Calculated properties

At the PET-OMat-S (machine-learned potential) level, CaLaZn<sub>2</sub>As<sub>2</sub> (P-3m1) shows a K<sub>0</sub> of 54 GPa.

According to GGA-PBEsol, Sc<sub>2</sub>Si<sub>2</sub>O<sub>7</sub> (P2<sub>1</sub>/c) has a static dielectric constant κ of 11.1.

At the optB88-vdW level, GeSiC<sub>3</sub> (R-3m) shows a calculated E<sub>g</sub> of 0.20 eV.

According to GGA-PBEsol, HfV<sub>2</sub>Mn<sub>3</sub> (P4/mmm) has an average DOS within approximately ±0.4 eV of the Fermi level of 0.668 states/eV per atom, a spin polarisation near the Fermi level of -14.82 %, a maximum zone-centre phonon frequency ω<sub>max</sub> of the modelled cell of 358.2 cm^-1 and a largest local magnetic moment (spin contribution) of 0.442 μB.

According to GGA-PBEsol, pseudocubic Si3P4 (P-43m) has a Hill-averaged shear modulus G<sub>H</sub> of 56.05 GPa, a VRH Young's modulus of 134.3 GPa, a c<sub>11</sub> of 127.9 GPa, a c<sub>12</sub> of 47.42 GPa and a c<sub>44</sub> of 70.00 GPa.

According to r²SCAN, BeCdO<sub>2</sub> (I-42d) (at 3 GPa) has a lowest zone-centre optic mode frequency (negative when imaginary) of 124.5 cm^-1, a one-third of the trace of the high-frequency dielectric tensor of 4.233, a directionally averaged long-wavelength refractive index of 2.058 and an optical birefringence (extraordinary minus ordinary) of -0.016.

At the HSE06 level, CaMn<sub>2</sub>NAs (Cmcm) (remark: not the ground state) shows a calculated E<sub>g</sub> of 0.00 eV.

According to r²SCAN, orthorhombic ZnAs (-0.8% uniaxial strain along [010]) has an a-axis length of 5.692 angstrom, a lattice parameter b of 7.183 angstrom, a cell length c of 7.571 angstrom, a ρ<sub>calc</sub> of 6.021 g/cc, an average nearest-neighbor distance ⟨d<sub>NN</sub>⟩ of 2.442 angstrom and a distance from arsenic to the closest atom in its first coordination shell of 2.425 angstrom. Experiment gives ZnAs (Pbca) a = 5.679, b = 7.277, c = 7.559 Å (powder, X-ray diffraction, on the paper's own axes).

According to r²SCAN, La<sub>4</sub>S<sub>2</sub>TeSeH<sub>4</sub> (C2/m) (-1.5% biaxial strain in the (010) plane) has an a-axis length of 17.34 angstrom, a lattice parameter b of 4.157 angstrom, a cell length c of 7.043 angstrom, a ρ<sub>calc</sub> of 5.940 g/cc, an average nearest-neighbor distance ⟨d<sub>NN</sub>⟩ of 2.585 angstrom and a distance from sulfur to the closest atom in its first coordination shell of 2.962 angstrom.

According to r²SCAN, MgZn2As2 (P-3m1) has a V/N of 19.0 A^3/atom.

According to MACE-MPA-0 (machine-learned potential), trigonal BaSi<sub>2</sub> (-1.6% uniaxial strain along [11-20]) has a strain energy of 1.093 meV atom⁻¹ and a uniaxial normal stress (compression negative) of -0.878 GPa.

At the r2SCAN+D3(BJ) level, C<sub>2</sub>H<sub>2</sub>O<sub>4</sub> (P2<sub>1</sub>/c) (at 2 GPa) shows a lowest zone-centre optic mode frequency (negative when imaginary) of 96.32 cm^-1.

At the HSE06 level, PtZn3 (Pmm2) shows a formation energy per atom of -0.41 eV atom⁻¹.

According to LDA, BiSbTe<sub>5</sub> (Cm) has a lowest zone-centre optic mode frequency (negative when imaginary) of 37.95 cm^-1.

At the N12-SX level, MnFeO<sub>2</sub> (P4/mmm) shows a calculated E<sub>g</sub> of 0.00 eV.

According to OFR2, Ta<sub>8</sub>Ni<sub>3</sub>C (P422) has an average DOS within approximately ±0.4 eV of the Fermi level of 0.774 states/eV per atom.